Simulation summary

- ZrSHBr, neutral S-on-Br antisite in a sheet, 48-atom cell: HISS (remark: doubtful: the k-mesh, or the interpolation on it, may be too coarse) calculated maximum gap around the Fermi energy 3.214 eV
- Bi₃InSe₆ (Cm): r²SCAN+D3(BJ) calculated maximum gap around the Fermi energy 0.813 eV, calculated electronic gap between occupied and empty levels 0.813 eV; vs experiment: Bi1.5In0.5Se3 (alloy, R-3m): band gap = 0.6 eV (film, optical)
- tilasite (CaMgAsO₄F), substitutional sodium impurity at the calcium site, 1 in every 4 substituted: HISS calculated maximum gap around the Fermi energy 4.659 eV, calculated electronic gap between occupied and empty levels 2.555 eV, net spin magnetization integrated over the cell 1 μB, maximum atom-resolved spin moment 0.450 μB
- scandium sesquiselenide (C2/c), substitutional yttrium impurity at the scandium site (site 1 of 2), 1 in every 12 substituted: DD-r²SCANH calculated maximum gap around the Fermi energy 1.589 eV, calculated electronic gap between occupied and empty levels 1.589 eV; vs experiment: undoped Sc2Se3 (Fddd): band gap = 2.13 eV
- ZrTe₂S₆ (C2/m), substitutional gallium impurity at the tellurium site, 1 in every 6 substituted: r²SCAN+rVV10 calculated maximum gap around the Fermi energy 1.166 eV, calculated electronic gap between occupied and empty levels 0.000 eV
- caesium nitrite (P3₁21), substitutional germanium impurity at the nitrogen site, 5.56% Ge doping: DFT (r2SCAN) calculated maximum gap around the Fermi energy 1.494 eV, calculated electronic gap between occupied and empty levels 1.202 eV
- RhF3 (Fd-3m): DFT (r2SCAN) calculated maximum gap around the Fermi energy 1.376 eV, calculated electronic gap between occupied and empty levels 1.376 eV
- Mg₈C₈GeN₁₅ (R3m), near configuration: DFT (PBEsol) calculated maximum gap around the Fermi energy 1.653 eV, calculated electronic gap between occupied and empty levels 0.645 eV
- NaRaIrH₆ (F4̄3m): r²SCAN0 calculated maximum gap around the Fermi energy 5.473 eV, calculated electronic gap between occupied and empty levels 5.473 eV
- ordered Cd₀.₂₅Zn₀.₇₅Se (Cm), substitutional indium impurity at the cadmium site, 1 in every 4 substituted: rev-vdW-DF2 calculated maximum gap around the Fermi energy 0.685 eV, calculated electronic gap between occupied and empty levels 0.000 eV; vs experiment: Cd0.25Zn0.75Se (alloy, F-43m): band gap = 2.46 eV (film, 15 K, photoluminescence)
- chalcopyrite copper thiogallate, substitutional carbon impurity at the gallium site, 25% C doping: hybrid DFT (HSE06) calculated maximum gap around the Fermi energy 1.120 eV, calculated electronic gap between occupied and empty levels 1.120 eV, net spin magnetization integrated over the cell 1 μB, maximum atom-resolved spin moment 0.375 μB; vs experiment: undoped CuGaS2 (I-42d): band gap = 2.43 eV
- GaS (R-3m): DFT (PBEsol) calculated maximum gap around the Fermi energy 1.391 eV, calculated electronic gap between occupied and empty levels 1.391 eV; vs experiment: GaS (3-layer polytype, R-3m): band gap = 2.55 eV (film, room-temperature photoluminescence)